Calculated properties

| crystal | space group | measured | method | result |
|---|---|---|---|---|
| tetragonal FeNiAl2 | P4/mmm, no. 123 | - | r²SCAN | shear modulus 100 GPa; Young's modulus of elasticity 240 GPa |
| orthorhombic K2NiO3 | Cmcm, no. 63 | - | r2SCAN+rVV10 | maximum local magnetic moment 1.79 Bohr magnetons; magnetisation μ_0M 0.00 T; E(lowest non-FM order) − E(FM) -268 meV per magnetic atom |
| hexagonal ReB | P-6m2, no. 187 | - | GGA-PBE | shear modulus 232 GPa; Young's modulus of elasticity 569 GPa |
| cubic Hf2TiN4 | Fd-3m, no. 227 | - | r2SCAN+rVV10 | magnetization M 0.0 Bohr magnetons per atom |
| tetragonal Gd2Pd5S8 | P-4m2, no. 115 | - | r²SCAN | magnetization M 0.0 Bohr magnetons per atom |
| monoclinic Mn2O(SeO3)2 | Cm, no. 8 | - | r2SCAN+U+rVV10 | magnetization M 0.0 Bohr magnetons per atom |
| tetragonal Li2ZnSi4 | I-4, no. 82 | - | r²SCAN | mass density 2.78 g/cm^3; decomposition energy (negative if stable) 75 meV atom⁻¹; cohesive energy of the solid 3.44 eV/atom |
| tetragonal magnesium fluorozirconate | P4_2/mcm, no. 132 | - | r²SCAN | enthalpy of formation -3.9 eV/atom |
| cubic magnesium tungsten oxide | F-43m, no. 216 | MgWO4 (P2/c): volume 10.98 Å³/atom (diffraction) | HSE | volume 26 Å3/atom |
| Li3YSb2 | P-3m1 | - | r²SCAN | enthalpy of formation -1.0 eV/atom |
| orthorhombic LiEu2NiN2 | Pmmm, no. 47 | - | r²SCAN | maximum local magnetic moment 6.51 Bohr magnetons; magnetisation μ_0M 1.57 T; Fermi-level spin polarization magnitude 97 % |
| Rb2Sr2PbTe | P4mm | - | r²SCAN | volume 48 Å3/atom |